First-principles data

crystal & symmetry & system & functional & atomic volume [A^3/atom] & measured \\
\hline
zirconium tetrachloride & No. 13 & - & PET-OMAD-S+D3(BJ) (machine-learned potential) & 26 & volume = 27.82 Å³/atom (diffraction) \\
Ge1 S2 Se2 Sn1 & No. 156 & 1/1 superlattice & r²SCAN+D3(BJ) & 23 & - \\
S2 Se2 Sn1 V1 & No. 156 & 2/2 superlattice & PBE+D3(BJ) & 21 & - \\
Al2 As1 P1 & No. 115 & 1/1 superlattice & DFT (PBEsol) & 22 & - \\